First-principles data

Crystal & Symmetry & Case & Method & Result & experiment \\
\hline
thortveitite-type In$_2$Si$_2$O$_7$ & - & Ge on the O site (Ge$_{O}$) (site 3 of 3), 1 out of 28 & DFT-r2SCAN & lattice constant a 6.779 Å; lattice constant b 8.755 Å; lattice constant c 4.736 Å; mean distance from the doped site to its nearest neighbour 1.960 Å; change in volume per atom 3.905 % & - \\
La4 Mg1 N1 & #2 & - & DFT-r2SCAN & lattice constant a 6.481 Å; lattice constant b 7.117 Å; lattice constant c 8.398 Å & - \\
Bi1 F6 Na1 & #148 & - & DFT-r2SCAN & lattice constant a 5.310 Å; lattice constant c 15.37 Å & a = 5.47 Å (powder) \\
rock-salt HfC & Fm-3m & Li substituting for Hf, 1 in 16 & DFT-r2SCAN & lattice constant a 4.638 Å; mean distance from the doped site to its 6 nearest neighbours 2.397 Å; change in volume per atom -0.193 % & - \\
ordered Ba$_{0.5}$Sr$_{1.5}$Zn & #99 & - & DFT-r2SCAN & lattice constant a 3.989 Å; lattice constant c 14.68 Å & - \\
proustite (Ag$_3$AsS$_3$) & - & - & DFT-r2SCAN & lattice constant a 10.71 Å; lattice constant c 9.160 Å; density 5.415 g/cm³; mean distance to the nearest neighbour 2.349 Å; mean distance from As to its 3 nearest neighbours 2.284 Å & a = 10.77, c = 8.67 Å (proustite), density 5.59 g/cm³ (proustite, single crystal, 298 K) \\
Ba1 Ca1 Pb1 & #129 & - & DFT-r2SCAN & lattice constant a 5.314 Å; lattice constant c 8.452 Å; density 5.352 g/cm³; mean distance to the nearest neighbour 3.360 Å; shortest distance between two atoms 3.268 Å & - \\
Fe1 Ge2 & - & (100)-oriented film, around 9 Å in thickness & DFT-PBEsol & lattice constant a 4.880 Å; lattice constant b 5.807 Å; mean distance to the nearest neighbour 2.394 Å; height between the outermost atoms 7.610 Å & - \\
Ni1 O6 Sr1 Te1 & #149 & - & DFT-HSE06 & lattice constant a 4.995 Å; lattice constant c 5.460 Å; density 5.207 g/cm³; mean distance to the nearest neighbour 1.941 Å; shortest distance between two atoms 1.861 Å & - \\
Ru6CoAg & P4/mmm & Pd substituting for Co, 1 in 4 & DFT-r2SCAN & lattice constant a 3.788 Å; lattice constant c 7.608 Å; mean distance from the doped site to its 12 nearest neighbours 2.687 Å; change in volume per atom 1.100 % & - \\
PbFCl-type BaFI & - & S on the I site (S$_{I}$), 12.5% S doping & DFT-r2SCAN & lattice constant a 4.622 Å; lattice constant c 8.108 Å; mean distance from the doped site to its 18 nearest neighbours 3.928 Å; change in volume per atom -1.257 % & - \\
Ba1 Ni1 O8 Se2 & #148 & P on the O site (P$_{O}$) (3-fold site), 1 out of 32 & DFT-r2SCAN & lattice constant a 5.079 Å; lattice constant c 22.80 Å; mean distance from the doped site to its nearest neighbour 1.789 Å; change in volume per atom 2.345 % & - \\
ordered PbSe$_{0.25}$Te$_{0.75}$ & #166 & Sb on the Te site (Sb$_{Te}$) (site 3 of 3), 5.56% Sb doping & DFT-r2SCAN & lattice constant a 4.542 Å; lattice constant c 89.57 Å; mean distance from the doped site to its 6 nearest neighbours 3.151 Å; change in volume per atom -0.466 % & - \\
Ba2 Sr1 Zn1 & - & (110)-oriented film, around 8 Å in thickness & DFT-PBEsol & lattice constant a 5.697 Å; lattice constant b 10.50 Å; mean distance to the nearest neighbour 3.507 Å; height between the outermost atoms 6.163 Å & - \\
ordered Sn$_{0.875}$Ge$_{0.125}$O & #99 & Al on the Sn site (Al$_{Sn}$) (site 3 of 5), 1 out of 14 & r²SCAN+rVV10 & lattice constant a 5.287 Å; lattice constant c 9.308 Å; mean distance from the doped site to its 4 nearest neighbours 1.836 Å; change in volume per atom -2.945 % & - \\
S2 Si1 & #14 & Mo on the Si site (Mo$_{Si}$), 1 out of 12 & r²SCAN+D3(BJ) & lattice constant a 6.230 Å; lattice constant b 7.783 Å; lattice constant c 5.906 Å; mean distance from the doped site to its 4 nearest neighbours 2.297 Å; change in volume per atom 1.175 % & - \\